## rock salt titanium carbide
DFT (r2SCAN) results
shear modulus of elasticity: 193 GPa
E: 466 GPa
lab value: shear modulus = 186 GPa (single crystal, 298 K), Young's modulus = 430 GPa (whisker)

## Co3Ni (I4/mmm)
DFT (r2SCAN) results
shear modulus of elasticity: 99 GPa
E: 257 GPa

## monoclinic TaCo3B2 (P2_1/m)
DFT (r2SCAN) results
shear modulus of elasticity: 149 GPa
E: 379 GPa

## orthorhombic Ca3CuNi2N3 (Cccm)
DFT (PBEsol) results
shear modulus of elasticity: 57 GPa
E: 145 GPa

## Ca2MnO4 (I41/acd)
r²SCAN+U results
shear modulus of elasticity: 85 GPa
E: 215 GPa

## cubic PbPtSe (P2_13)
DFT (r2SCAN) results
shear modulus of elasticity: 48 GPa
E: 125 GPa

## tetragonal Sm2MoMn2FeGe4 (P-4m2)
DFT (r2SCAN) results
shear modulus of elasticity: 64 GPa
E: 158 GPa

## cubic TiMnRuAl (F-43m)
DFT (PBEsol) results
shear modulus of elasticity: 86 GPa
E: 226 GPa

## tetragonal Co3MoN4 (I-42m)
DFT (r2SCAN) results
shear modulus of elasticity: 51 GPa
E: 135 GPa

## trigonal LaMnRuO6 (P312)
r²SCAN+rVV10 results
shear modulus of elasticity: 54 GPa
E: 146 GPa

## rhombohedral HgZn3Se3S (R3m)
DFT (r2SCAN) results
shear modulus of elasticity: 25 GPa
E: 66 GPa

## HfGeO4 (I41/a)
DFT (r2SCAN) results
shear modulus of elasticity: 104.1 GPa
E: 272 GPa

## tetragonal Mn2RhSi (I-4m2)
DFT (r2SCAN) results
shear modulus of elasticity: 62 GPa
E: 164 GPa

## orthorhombic CoNi3B2 (Fmm2)
DFT (r2SCAN) results
shear modulus of elasticity: 115 GPa
E: 302 GPa

## trigonal PbCuO2 (P-3m1)
r²SCAN+U+rVV10 results
shear modulus of elasticity: 21 GPa
E: 51 GPa

## rhombohedral Mg3Be4As4Se (R-3m)
r²SCAN+rVV10 results
shear modulus of elasticity: 52 GPa
E: 129 GPa

## tetragonal TiMoCo2Ge2 (P-42c)
r²SCAN+rVV10 results
shear modulus of elasticity: 106 GPa
E: 269 GPa

## tetragonal Fe2O3 (ferric oxide) (P4_122)
r²SCAN+U results
shear modulus of elasticity: 68 GPa
E: 180 GPa
lab value: Fe2O3 (hematite, R-3c): shear modulus = 91 GPa (298 K, isotropic average), Young's modulus = 200 GPa (approximate)

## trigonal CsFe3W2O11 (P321)
r²SCAN+U results
shear modulus of elasticity: 15 GPa
E: 39 GPa

## C14 ZrAl2 (P63/mmc)
DFT (PBEsol) results
shear modulus of elasticity: 94 GPa
E: 224 GPa

## Nb5N6 (P63/mcm)
DFT (r2SCAN) results
shear modulus of elasticity: 165.4 GPa
E: 416 GPa

## Ti2CrAl5 (P4/mmm)
DFT (r2SCAN) results
shear modulus of elasticity: 83 GPa
E: 199 GPa

## tetragonal V3Fe2C2 (I4/mmm)
DFT (PBEsol) results
shear modulus of elasticity: 154 GPa
E: 389 GPa

## PbMnO(BO3) (Pnma)
r²SCAN+U+rVV10 results
shear modulus of elasticity: 36.4 GPa
E: 94.6 GPa

## rhombohedral PbFe4V2O12 (R3m)
r²SCAN+U results
shear modulus of elasticity: 45 GPa
E: 122 GPa

## triclinic Li3BP2O8 (P-1)
DFT (r2SCAN) results
shear modulus of elasticity: 37 GPa
E: 94 GPa

## Cu3Au-type Mn3Ge
DFT (r2SCAN) results
shear modulus of elasticity: 68 GPa
E: 160 GPa

## tetragonal KLiTiF5 (P4/nmm)
r²SCAN+U results
shear modulus of elasticity: 30 GPa
E: 75 GPa

## AlB2-type chromium diboride
DFT (PBEsol) results
shear modulus of elasticity: 197 GPa
E: 477 GPa
lab value: shear modulus = 175 GPa (single crystal, 300 K, rectangular parallelepiped resonance), Young's modulus = 540 GPa

## orthorhombic AlOF (aluminum oxyfluoride) (Pmn2_1)
DFT (r2SCAN) results
shear modulus of elasticity: 68 GPa
E: 178 GPa

## orthorhombic Hf2TaC2N (Immm)
DFT (r2SCAN) results
shear modulus of elasticity: 206 GPa
E: 499 GPa

## triclinic Ag2Cu3O6 (P-1)
DFT (r2SCAN) results
shear modulus of elasticity: 19 GPa
E: 52 GPa